First-principles data

Within r²SCAN, Cl$_6$K$_3$MnNa (#167) (no spin) (remark: doubtful: it includes the strain energy of another functional's geometry) is found to have an energy relative to the ferromagnetic start of 3669 meV per Mn atom.
GeO$_4$Sn (#65) was studied in PBEsol, where its formation energy equals -1.73 eV per atom.
Within r2SCAN+rVV10, Fe$_4$MnNi$_5$ (#10) is found to have a net magnetic moment of 1.79 μB per atom.
Ge6SSe3Te2 (Pm) was studied in PBE (remark: doubtful: it includes the strain energy of another functional's geometry), where its formation energy equals -0.16 eV per atom.
Within PBEsol, hafnium zirconate (HfZrO$_4$) (#115) (+2.4% shear strain between [001] and [110]) is found to have a lowest optical phonon at the zone centre (negative if imaginary) of 99.98 cm⁻¹ and a mean electronic relative permittivity of 5.360.
Ge$_3$O$_8$Si (#148) (+2.4% biaxial strain in the (0001) plane, other dimensions held) was studied in PBEsol, where its lowest optical phonon at the zone centre (negative if imaginary) equals 169.2 cm⁻¹.
Within PBEsol, NbP$_2$Ta (#44) is found to have a formation energy of -1.06 eV per atom.
LaGaO3 (Imma) (+1.5% uniaxial strain along [001]) was studied in PBE, where its lattice constant a equals 5.530 Å, its lattice constant b equals 7.811 Å, its lattice constant c equals 5.682 Å, its density equals 6.946 g/cm³, its mean distance to the nearest neighbour equals 2.091 Å and its shortest distance from La to its first shell of neighbours equals 2.405 Å. Experimentally, unstrained LaGaO3 (perovskite, Pnma) has a density of 7.208 g/cm³ (from unit-cell volume).
GeSi$_5$Sn$_2$ (#156) (-0.5% uniaxial strain along [11-20]) was studied in r²SCAN, where its mean transverse strain equals 0.102 %.
Within PBEsol, Mg$_5$Se$_2$Te$_3$ (#119) is found to have a mean electron effective mass of 0.20 electron masses.
Ag$_{12}$SbSn$_3$ (#25) (+0.8% uniaxial strain along [001]) was studied in r²SCAN, where its calculated band gap equals 0.00 eV.
C$_2$HfTi (#65) was studied in PBE (remark: doubtful: it includes the strain energy of another functional's geometry), where its formation energy equals -0.08 eV per atom.
Within PBE, NbSiC2 (R3m) is found to have a volume of 12.6 Å³ per atom.
Within PBE, MoSi$_8$Ti$_2$Zr (#21) is found to have a lattice constant a of 8.370 Å, a lattice constant b of 8.673 Å, a lattice constant c of 4.842 Å, a density of 4.796 g/cm³, a mean distance to the nearest neighbour of 2.553 Å and a shortest distance from Zr to its first shell of neighbours of 2.657 Å.
Within PBEsol, Cd$_3$Se$_2$Te (#36) (+2% biaxial strain in the (010) plane, other dimensions held) is found to have a calculated band gap of 0.17 eV.
Within PET-MAD-S 1.6+D3(BJ) (machine-learned potential), InGa5P5As (P3m1) (+1% uniaxial strain along [0001]) is found to have a volume of 21.4 Å³ per atom.
Within vdW-DF-cx, tin(IV) oxide (SnO$_2$) (#87) (+1.6% uniaxial strain along [001]) (remark: doubtful) is found to have a hole mass (harmonic mean over directions) of 7.369 m_e.
AlCu$_2$Ni (#166) (+1.5% uniaxial strain along [0001]) was studied in vdW-DF-cx, where its density of states within about 0.2 eV of the Fermi level equals 0.610 states/eV per atom, its mean Fermi velocity equals 4.437 10⁵ m/s, its energy relative to the unstrained cell equals 1.951 meV/atom and its uniaxial stress, positive in tension equals 3.454 GPa.
Within MACE-MPA-0 (machine-learned potential), chromium(III) tantalate (CrTaO$_4$) (#65) is found to have a lowest optical phonon at the zone centre (negative if imaginary) of 73.68 cm⁻¹.
Within rev-vdW-DF2, GeSSeSn (#26) (+1% uniaxial strain along [001]) is found to have a calculated smallest direct gap of 1.110 eV.
Within PBE+D3(BJ), cupric selenide (CuSe) (#129) (+1.6% uniaxial strain along [110]) is found to have a volume of 18.1 Å³ per atom. Experimentally, unstrained CuSe (P63/mmc) has a volume of 19.31 Å³/atom (diffraction).
FH$_7$Mg$_4$ (#38) was studied in PBEsol, where its transverse speed of sound in a polycrystal equals 4.535 km/s and its elastic Debye temperature equals 691.5 K.
Within MACE-MPA-0 (machine-learned potential), LiBSe2 (R3m) is found to have a volume of 18.7 Å³ per atom.
MoS$_8$V$_2$W (#25) was studied in PBE+D3(BJ) (remark: doubtful), where its density of states within about 0.4 eV of the Fermi level equals 0.456 states/eV per atom.
As$_2$Ga$_5$In$_2$Sb$_5$ (#8) was studied in PET-OMat-S (machine-learned potential), where its volume equals 29.8 Å³ per atom.
CoGe$_5$Pt$_5$ (#11) was studied in PBE, where its formation energy equals -0.38 eV per atom.
wurtzite-stannite Cu$_2$MgSe$_4$Si (-4.5% uniaxial strain along [100]) was studied in r²SCAN, where its mean electron effective mass equals 0.17 electron masses.
Within MACE-MPA-0 (machine-learned potential), Pt2GeSi (Pmc21) (+1% biaxial strain in the (001) plane) is found to have an energy relative to the unstrained cell of 2.089 meV/atom and a mean in-plane stress, positive in tension of 2.086 GPa.
Within PBE+D3(BJ), Bi$_2$Ga$_4$PSb (#121) is found to have a formation energy of -0.06 eV per atom.
A two-dimensional (2D) nanosheet of AlSbSe$_2$Te was studied in PET-OMat-S+D3(BJ) (machine-learned potential) (remark: without LO-TO splitting), where its highest zone-center phonon frequency equals 294 cm⁻¹.
HfO$_9$Sr$_3$Ti$_2$ (#123) (+1.2% uniaxial strain along [001]) was studied in r²SCAN, where its mean electron effective mass equals 0.67 electron masses.
HfTi2SiO8 (Pmmm) (at 5 GPa) was studied in LAK, where its hole mass (harmonic mean over directions) equals 2.269 m_e.